Calculated properties

When Pd4SiGe3 (R3) is calculated with PW91 (remark: doubtful: it includes the strain energy of another functional's geometry), the mixing energy relative to PdSi and PdGe in the P213 structure is 4.192 meV atom⁻¹.

We ran DFT (PBE) on the Al2PAs(11-20) surface (R3m) (7.9-Å-thick slab) and found that its ionization potential is 5.55 eV.

When a neutral Mg vacancy defect in Zn3MgO4 (Pmm2) (biaxial ε∥ = -1% on (001), 32 atoms/cell) is calculated with DFT-LDA, the total spin moment per cell is 1.968 μB and the largest atomic spin magnetic moment is 0.287 μB.

We ran PBE+D3(BJ) on a 2D slab of WSSe (P-3m1) (2 layers thick) and found that its energy of cleavage is 0.62 J/m².

When a 2D slab of MoSTe (P3m1) (1L) is calculated with r²SCAN+rVV10 (remark: doubtful: it includes the strain energy of another functional's geometry), the ΔHf is -0.53 eV/atom.

We ran DFT (PBE) on FeAl (Pm-3m) and found that its unit-cell edge length a is 2.882 Å, its density ρ is 5.743 g cm⁻³, its avg. NN distance rNN is 2.496 Å and its minimum distance between any two atoms is 2.496 Å. As measured, it has a = 2.908 Å (CsCl type, powder diffraction) and a density of 5.56 g/cm³.

We ran PBE0@PBE on Mg3CdO4 (Amm2) and found that its calculated band gap is 3.98 eV.

We ran DFT (PBEsol) on the MoWN2(11-20) surface (P3m1) (4.4-Å-thick slab) and found that its mean density of states in a window of roughly ±0.2 eV centred on EF is 0.426 states/eV per atom.

When Ga8P7Sb (Cm) is calculated with DFT (PBE), the unit-cell edge length a is 26.87 Å, the lattice parameter b is 3.943 Å, the c is 6.827 Å, the density ρ is 4.255 g cm⁻³, the avg. NN distance rNN is 2.397 Å and the lattice angle β of the conventional cell is 104.7 °.

When the orthorhombic SnCd2O4(010) surface (10.0-Å-thick slab) is calculated with PBE+D3, the ionization potential is 5.95 eV.

When the (11-20) surface of Ba2PCl (R-3m) (4.6 Å film) is calculated with HSE06@PBE, the calculated band gap is 1.88 eV.

When a neutral Si vacancy (site 1 of 2) in HfZrSi2O8 (I-4m2) (36-atom cell) is calculated with DFT (PBE), the total spin moment per cell is 3.999 μB and the largest atomic spin magnetic moment is 0.695 μB.

We ran DFT (PBE) on the Sc2YN3(10-10) surface (P-3m1) (11.3-Å-thick slab) and found that its mean density of states in a window of roughly ±0.2 eV centred on EF is 0.309 states/eV per atom.

We ran DFT (PBE) on PbMgNa2 (P6_3/mmc) and found that its unit-cell edge length a is 5.157 Å, its c is 10.24 Å, its density ρ is 3.908 g cm⁻³, its avg. NN distance rNN is 3.176 Å and its mean interatomic distance between magnesium and its 3 nearest neighbouring atoms is 2.978 Å. Experimentally, it has a = 5.11 Å (single crystal, 293 K, single-crystal X-ray diffraction).

We ran DFT (PBEsol) on a film with its surfaces parallel to the (100) planes of RhGe (~9 Å thick, outermost Ge replaced by As) and found that its work function is 4.84 eV.

When a neutral S vacancy defect (site 1 of 2) in In2Cu2S3Se (C2) (relative to the pure elements, supercell of 32 atoms) is calculated with PET-OMat-S (machine-learned potential), the defect formation energy is 1.77 eV.

When the GeSi3(100) surface (Fmm2) (9.7-Å-thick slab passivated with hydrogen) is calculated with DFT (PBE), the electron affinity (EA) is 3.68 eV.

When arsenopyrite-type CoSb2 is calculated with DFT-LDA, the atomic volume is 19.5 A^3/atom.

We ran PET-MAD-S 1.6 (machine-learned potential) on AlIn3P3As (Aem2) and found that its atomic volume is 24.9 A^3/atom.

When the Ge-I(001) surface (11.5-Å-thick slab passivated with hydrogen) is calculated with DFT (PBE), the surface energy referenced to the bulk and molecular H2 is 0.609 J/m².

When a neutral W vacancy (next to 6 Se) in W3MoSe4Te4 (P3m1) (36-atom cell) is calculated with optB88-vdW (remark: doubtful: the moment doesn't fit the electron count, so bands are partly filled on this k-mesh), the total spin moment per cell is 0.952 μB and the largest atomic spin magnetic moment is 0.136 μB.

We ran DFT (PBE) on Nb4Si3C (Pm-3m) (remark: doubtful: the cell and its end members may not have kept one structure) and found that its mixing energy relative to NbC and NbSi in the Fm-3m structure is 277.7 meV atom⁻¹.

We ran HSE06 hybrid DFT on a film with its surfaces parallel to the (010) planes of CaSrH4 (~14 Å thick, indexed on the ordered crystal's axes, outermost H replaced by F) and found that its ionization potential is 4.43 eV.

When the chalcopyrite InLiTe2(110) surface (13.8-Å-thick slab) is calculated with revTPSS (remark: doubtful: it includes the strain energy of another functional's geometry), the surface energy is 0.29 J/m².

When the ZrSi3O8(100) surface (Cmmm) (9.1-Å-thick slab) is calculated with rSCAN, the electron affinity (EA) is 4.70 eV.

We ran r2SCAN meta-GGA on the WCoP(001) surface (Pnma) (10.0-Å-thick slab) and found that its work function is 4.32 eV.

When Rb8Se3S (Pm-3m) is calculated with DFT (PBE), the GH is 6.86 GPa, the Hill Young's modulus EH is 17.71 GPa, the ω_max(Γ) of the simulation cell is 135.0 cm⁻¹, the mixing energy relative to Rb2Se and Rb2S in the Fm-3m structure is 1.998 meV atom⁻¹, the Hill-averaged Poisson ratio is 0.292 and the longitudinal sound speed in the polycrystalline material is 2.770 km/s.

When a sheet of AlCl3 (C2/m) (1 layer) is calculated with r²SCAN+D4, the ionization potential is 8.29 eV.

We ran r2SCAN meta-GGA on PtSc2Li (Fm-3m) and found that its unit-cell edge length a is 6.587 Å.

When SnSi3C4 (P-43m) is calculated with DFT (PBE), the atomic volume is 11.8 A^3/atom.

When the (100) surface of HfPtGe2 (Pmn21) (7.6 Å film) is calculated with BLYP, the mean density of states in a window of roughly ±0.2 eV centred on EF is 0.560 states/eV per atom.

When the AlBN2(11-20) surface (R3m) (7.2-Å-thick slab) is calculated with PET-OMAD-S (machine-learned potential), the surface energy is 1.35 J/m².